Q: What does PET-OMat-S (machine-learned potential) give for SnMgTe2 in R-3m?
A: The elastic tensor component C44 is 28.70 GPa, the VRH Poisson's ratio is 0.267, the longitudinal acoustic velocity (polycrystalline average) is 3.645 km s⁻¹, the v_t (polycrystal) is 2.055 km s⁻¹ and the elastic-constant Debye temperature T_D is 219.3 K.

Task: estimate the PET-OMat-S (machine-learned potential) result for AlLiTe2 in R-3m.
Answer: elastic tensor component C44 14.93 GPa, VRH Poisson's ratio 0.254, longitudinal acoustic velocity (polycrystalline average) 3.567 km s⁻¹, v_t (polycrystal) 2.050 km s⁻¹ and elastic-constant Debye temperature T_D 232.5 K

Task: estimate the DFT (LDA) result for trigonal Te in P3221 (remark: doubtful).
Answer: elastic tensor component C44 51.06 GPa, VRH Poisson's ratio 0.238, longitudinal acoustic velocity (polycrystalline average) 3.345 km s⁻¹, v_t (polycrystal) 1.962 km s⁻¹ and elastic-constant Debye temperature T_D 206.2 K
Experiment gives it a C44 of 31.4 GPa (trigonal, single crystal), a Poisson's ratio of 0.33 (hexagonal), a longitudinal speed of sound of 2610 m/s (hexagonal, 293 K), a transverse speed of sound of 1.41 km/s (polycrystal, 98% dense, ultrasonic pulse-echo) and a Debye temperature of 152 K (calorimetric, low-temperature limit).

Q: What does SevenNet-l3i5 (machine-learned potential) give for O6PbSr2Zr in P4/mmm?
A: The elastic tensor component C44 is 58.60 GPa.

Q: What does CHGNet 0.3.0 (machine-learned potential) give for BiLa2O6Ti in R3?
A: The elastic tensor component C44 is 17.74 GPa, the VRH Poisson's ratio is 0.407, the longitudinal acoustic velocity (polycrystalline average) is 3.870 km s⁻¹, the v_t (polycrystal) is 1.532 km s⁻¹ and the elastic-constant Debye temperature T_D is 205.3 K.

Q: What does PET-OMat-S (machine-learned potential) give for YbZn2Sb2 in P-3m1 (on the lattice of YbMg2Sb2) (remark: doubtful: it relaxed to a cell whose proportions differ from the given one's by over 8%)?
A: The elastic tensor component C44 is 26.64 GPa, the VRH Poisson's ratio is 0.352, the longitudinal acoustic velocity (polycrystalline average) is 2.815 km s⁻¹, the v_t (polycrystal) is 1.345 km s⁻¹ and the elastic-constant Debye temperature T_D is 150.2 K.
Measurements on unstrained YbZn2Sb2 (trigonal CaAl2Si2 type, P-3m1) find a Debye temperature of 204 K (calorimetric, specific heat).

Task: estimate the DFT-r2SCAN result for wurtzite AsIn in P63mc.
Answer: elastic tensor component C44 23.19 GPa, VRH Poisson's ratio 0.288, empirically estimated Vickers hardness 4.281 GPa, longitudinal acoustic velocity (polycrystalline average) 4.149 km s⁻¹, v_t (polycrystal) 2.265 km s⁻¹ and elastic-constant Debye temperature T_D 246.2 K
When AsIn (F-43m) is measured, the Poisson's ratio is 0.282 (isotropic average of measured elastic constants), the Knoop hardness is 330 kgf/mm², or 3.24 GPa (298 K), the longitudinal speed of sound is 4.35 km/s and the transverse speed of sound is 2.35 km/s. When AsIn (zincblende, F-43m) is measured, the Debye temperature is 251 K (calorimetric, low-temperature limit).

Q: What does MACE-MPA-0 (machine-learned potential) give for Co4AlGe3 in R3?
A: The elastic tensor component C44 is 82.94 GPa, the VRH Poisson's ratio is 0.275, the longitudinal acoustic velocity (polycrystalline average) is 6.003 km s⁻¹, the v_t (polycrystal) is 3.347 km s⁻¹ and the elastic-constant Debye temperature T_D is 481.2 K.

Task: estimate the MEAM (force field) result for Co3Fe2Ni3 in P-4m2.
Answer: elastic tensor component C44 100.1 GPa

Q: What does MACE-MPA-0 (machine-learned potential) give for CHfN2Nb2 in I4mm?
A: The elastic tensor component C44 is 92.44 GPa, the VRH Poisson's ratio is 0.306, the longitudinal acoustic velocity (polycrystalline average) is 6.942 km s⁻¹, the v_t (polycrystal) is 3.673 km s⁻¹ and the elastic-constant Debye temperature T_D is 543.5 K.

Task: estimate the PET-MAD-S 1.6 (machine-learned potential) result for RuMoN2 in R-3m.
Answer: elastic tensor component C44 131.4 GPa, VRH Poisson's ratio 0.340, longitudinal acoustic velocity (polycrystalline average) 6.631 km s⁻¹, v_t (polycrystal) 3.265 km s⁻¹ and elastic-constant Debye temperature T_D 509.5 K

Q: What does DFT-PBEsol give for InN?
A: The elastic tensor component C44 is 47.91 GPa, the VRH Poisson's ratio is 0.324, the empirically estimated Vickers hardness is 8.151 GPa, the longitudinal acoustic velocity (polycrystalline average) is 5.482 km s⁻¹, the v_t (polycrystal) is 2.795 km s⁻¹ and the elastic-constant Debye temperature T_D is 374.1 K.
As measured, InN (P63mc) has a Vickers hardness of 11.2 GPa and a Debye temperature of 660 K (298 K). As measured, InN (P63mc) has a C44 of 55 GPa (film, grazing-incidence inelastic x-ray scattering).

Task: estimate the MACE-MPA-0+D3(BJ) (machine-learned potential) result for AgCu3O2 in R-3m.
Answer: elastic tensor component C44 1.15 GPa, VRH Poisson's ratio 0.470, longitudinal acoustic velocity (polycrystalline average) 3.869 km s⁻¹, v_t (polycrystal) 0.914 km s⁻¹ and elastic-constant Debye temperature T_D 129.3 K

Task: estimate the rigid-ion Morse (force field) result for BaO2Sr in R-3m (at p = 4 GPa).
Answer: elastic tensor component C44 63.36 GPa

Task: estimate the PET-MAD-S 1.6 (machine-learned potential) result for AsIn3PSb in P3m1.
Answer: elastic tensor component C44 22.07 GPa

Task: estimate the PET-MAD-S 1.6 (machine-learned potential) result for Sr2Ag2AsSb in P-6m2.
Answer: elastic tensor component C44 26.68 GPa, VRH Poisson's ratio 0.237, longitudinal acoustic velocity (polycrystalline average) 3.808 km s⁻¹, v_t (polycrystal) 2.237 km s⁻¹ and elastic-constant Debye temperature T_D 246.8 K

Task: estimate the DFT (LDA) result for WMoS2Te2 in P-6m2.
Answer: elastic tensor component C44 26.14 GPa and VRH Poisson's ratio 0.225

Task: estimate the PET-OMat-S (machine-learned potential) result for Co2NiAl6 in P-3m1.
Answer: elastic tensor component C44 43.45 GPa

Q: What does SevenNet-0 (machine-learned potential) give for Sr2PbTiO6 in P4/mmm?
A: The elastic tensor component C44 is 63.66 GPa, the VRH Poisson's ratio is 0.259, the longitudinal acoustic velocity (polycrystalline average) is 6.063 km s⁻¹, the v_t (polycrystal) is 3.460 km s⁻¹ and the elastic-constant Debye temperature T_D is 475.5 K.

Task: estimate the SevenNet-l3i5 (machine-learned potential) result for AlMg4Sr in P-6m2.
Answer: elastic tensor component C44 10.22 GPa

Task: estimate the GFN1-xTB (tight binding) result for Ge7Si3 in R3m.
Answer: elastic tensor component C44 33.62 GPa, VRH Poisson's ratio 0.283, empirically estimated Vickers hardness 5.624 GPa, longitudinal acoustic velocity (polycrystalline average) 5.431 km s⁻¹, v_t (polycrystal) 2.990 km s⁻¹ and elastic-constant Debye temperature T_D 345.8 K

Task: estimate the PET-MAD-S 1.6 (machine-learned potential) result for KLuF4 in R-3m.
Answer: elastic tensor component C44 31.44 GPa, VRH Poisson's ratio 0.280, longitudinal acoustic velocity (polycrystalline average) 4.372 km s⁻¹, v_t (polycrystal) 2.419 km s⁻¹ and elastic-constant Debye temperature T_D 323.4 K

Q: What does PET-MAD-S 1.6 (machine-learned potential) give for CuInSe2 in P3m1?
A: The elastic tensor component C44 is 11.16 GPa, the VRH Poisson's ratio is 0.351, the longitudinal acoustic velocity (polycrystalline average) is 3.732 km s⁻¹, the v_t (polycrystal) is 1.789 km s⁻¹ and the elastic-constant Debye temperature T_D is 206.1 K.
Experimentally, CuInSe2 (I-42d) has a Poisson's ratio of 0.35 (polycrystal, 295 K, from pulse-echo speeds of sound), a longitudinal speed of sound of 4.143 km/s (polycrystal, 295 K, ultrasonic pulse-echo), a transverse speed of sound of 1.982 km/s (polycrystal, 295 K, ultrasonic pulse-echo) and a Debye temperature of 243.7 K (polycrystal, from elastic constants, pulse-echo overlap sound velocities).

Q: What does DFT (LDA) give for rock-salt LaSe in Fm-3m?
A: The elastic tensor component C44 is 13.01 GPa.

Q: What does DFT-PBE give for NbBi in I41md (remark: doubtful)?
A: The elastic tensor component C44 is 37.26 GPa and the VRH Poisson's ratio is 0.336.

Task: estimate the PET-OMat-S (machine-learned potential) result for HfTiMoN3 in P3m1.
Answer: elastic tensor component C44 166.8 GPa, VRH Poisson's ratio 0.345, longitudinal acoustic velocity (polycrystalline average) 6.196 km s⁻¹, v_t (polycrystal) 3.015 km s⁻¹ and elastic-constant Debye temperature T_D 460.3 K

Q: What does PET-OMat-S (machine-learned potential) give for Nb2P3Ta in P-6m2?
A: The elastic tensor component C44 is 180.9 GPa.

Task: estimate the PET-MAD-S 1.6 (machine-learned potential) result for GeSi in P-3m1 (using the SiSn cell parameters).
Answer: elastic tensor component C44 35.21 GPa, VRH Poisson's ratio 0.024, longitudinal acoustic velocity (polycrystalline average) 4.992 km s⁻¹, v_t (polycrystal) 3.487 km s⁻¹ and elastic-constant Debye temperature T_D 376.0 K

Q: What does EAM (force field) give for PtCu5 in P-3m1?
A: The elastic tensor component C44 is 37.61 GPa, the VRH Poisson's ratio is 0.364, the longitudinal acoustic velocity (polycrystalline average) is 4.069 km s⁻¹, the v_t (polycrystal) is 1.883 km s⁻¹ and the elastic-constant Debye temperature T_D is 274.5 K.

Q: What does EAM (force field) give for AgCo10Ni in P3m1?
A: The elastic tensor component C44 is 54.28 GPa, the VRH Poisson's ratio is 0.345, the longitudinal acoustic velocity (polycrystalline average) is 5.245 km s⁻¹, the v_t (polycrystal) is 2.550 km s⁻¹ and the elastic-constant Debye temperature T_D is 375.9 K.

Q: What does DFT-PBE give for Pt?
A: The elastic tensor component C44 is 79.83 GPa, the VRH Poisson's ratio is 0.381, the longitudinal acoustic velocity (polycrystalline average) is 4.083 km s⁻¹, the v_t (polycrystal) is 1.790 km s⁻¹ and the elastic-constant Debye temperature T_D is 240.6 K.
As measured, it has a C44 of 76.5 GPa (fcc), a Poisson's ratio of 0.38 (fcc, commercial purity), a longitudinal speed of sound of 3.96 km/s (polycrystal, 293 K), a transverse speed of sound of 1730 m/s (293 K) and a Debye temperature of 240 K (fcc).

Task: estimate the CHGNet 0.3.0 (machine-learned potential) result for hexagonal GaP.
Answer: elastic tensor component C44 9.49 GPa, VRH Poisson's ratio 0.414, empirically estimated Vickers hardness 2.435 GPa, longitudinal acoustic velocity (polycrystalline average) 5.221 km s⁻¹, v_t (polycrystal) 2.004 km s⁻¹ and elastic-constant Debye temperature T_D 245.9 K
In experiments on GaP (F-43m), the Poisson's ratio is 0.305 (298 K), the longitudinal speed of sound is 6.32 km/s (298 K) and the transverse speed of sound is 3.75 km/s. In experiments on GaP (zinc-blende, F-43m), the Knoop hardness is 950 kgf/mm². In experiments on GaP (zincblende, F-43m), the Debye temperature is 468 K.